First-principles data

AlIn5P5As (P3m1)
functional: evGW0@PBEsol
calculated band gap: 1.08 eV

Ru2As2TeSe (P-1)
functional: DFT-HSE06
calculated band gap: 1.57 eV

MgAg2GeSe4 (Ama2)
functional: PBEsol+D3
remark: doubtful: the gap is so narrow that the bands may be crossed or inverted
calculated band gap: 0.04 eV

Sc-Ir-Co-Sn compound ScIrCoSn (F-43m)
functional: r2SCAN+rVV10
calculated band gap: 0.00 eV

AsAlNSb (P3m1), at the lattice parameters of InAlNSb
functional: BEEF-vdW
calculated band gap: 0.00 eV

MgIrSn2 (Cmcm), -3% uniaxial strain along [001]
functional: DFT-r2SCAN
calculated band gap: 0.00 eV

Fe-Mn-Ni compound FeMn2Ni (P2/m), at the lattice parameters of FePd2Ni
functional: SCAN+rVV10
calculated band gap: 0.00 eV

3R-MoSe2 (R3m), +2% uniaxial strain along [0001]
functional: HSE12
calculated band gap: 1.77 eV
expt.: MoSe2 (3-layer polytype, R3m): optical gap = 1.4 eV (nanostructure, 2 layers, 4 K, photoluminescence)

HfAl2F8 (C2/m), -1% biaxial strain in the (010) plane
functional: DFT-PBEsol
calculated band gap: 2.56 eV

Ti-Nb-V compound Ti3Nb2V2 (C2/m)
functional: DFT-HSE06
calculated band gap: 0.00 eV

iron silicide Fe2Si (P-3m1), uniaxially strained by +1.6% along [0001]
functional: OFR2
calculated band gap: 0.00 eV

Al4GeSb2Se (I-42m), at the lattice parameters of Ga4GeSb2Se
functional: DFT-HSE06
calculated band gap: 1.38 eV

Pd3Sb2S8 (P-3m1), at the lattice parameters of Pd3V2S8
functional: HSE06+D3(BJ)
calculated band gap: 0.79 eV

MnAlGe (Pmmn), spins up-up-down-down
functional: HISS
calculated band gap: 0.00 eV
expt.: MnAlGe (P4/nmm): band gap = 0 eV (metallic, no gap)

titanium indium oxide Ti6In2O (Fm-3m)
functional: DFT-HSE06
calculated band gap: 0.39 eV

Cr-Pt compound CrPt (Pmma), under biaxial strain of -1% in the (001) plane
functional: DFT-PBEsol
calculated band gap: 0.00 eV